First-principles data

Compound & Space group & System & Theory & Result & lab value \\
\hline
Ca3BN3 & P4/mmm & - & an optimally tuned hybrid & calculated band gap 1.7 eV & - \\
W3MoSe8 & P-6m2 & - & r2SCAN+rVV10 & shear modulus 37 GPa; Young's modulus 90 GPa & - \\
Bi$_{4}$TeSe$_{2}$ & R$\bar{3}$m & - & r2SCAN+D4 & shear modulus 19 GPa; Young's modulus 49 GPa & - \\
LaCu$_{4}$ & I$\bar{4}$m2 & - & DFT (r2SCAN) & volume 17 Å³ per atom & volume 16.92 Å³/atom (diffraction) \\
ordered Pd$_{3}$As$_{0.0625}$P$_{0.9375}$ & Cm & - & DFT (r2SCAN) & density 9.96 g/cm³; energy above competing phases 1 meV/atom; cohesive energy 4.41 eV/atom; states at Fermi level 0.33 per eV per atom & - \\
arsenopyrite-type FeAsTe (100) surface & - & no spin & DFT (r2SCAN) & surface energy 0.8 J/m² & - \\
HfTi2N3 & P-3m1 & - & DFT (r2SCAN) & surface energy of the lowest termination of the easiest face 1.51 J/m²; work function of the lowest termination of the easiest face 2.45 eV & - \\
BiScO$_{4}$ & P2/c & - & r2SCAN+rVV10 & formation energy -2.2 eV per atom & - \\
HfTi$_{4}$N & C2/c & - & DFT (r2SCAN) & elongation of the equilibrium shape 1.07; flatness of the equilibrium shape 1.007; share of the equilibrium shape on its main form of face 14 %; mean surface energy of the equilibrium shape 2.25 J/m²; formation energy of a 5 nm particle -0.420 eV per atom; sphericity of the equilibrium shape 0.97 & - \\
Y$_{3}$InTe$_{2}$ & Immm & - & r2SCAN+rVV10 & calculated band gap 0.0 eV & - \\
half-Heusler TiRhSn (211) surface & - & - & DFT (r2SCAN) & surface energy 1.4 J/m² & - \\
Rh$_{4}$SnSb$_{3}$ & Pm & - & r2SCAN+rVV10 & shear modulus 66 GPa; Young's modulus 172 GPa & - \\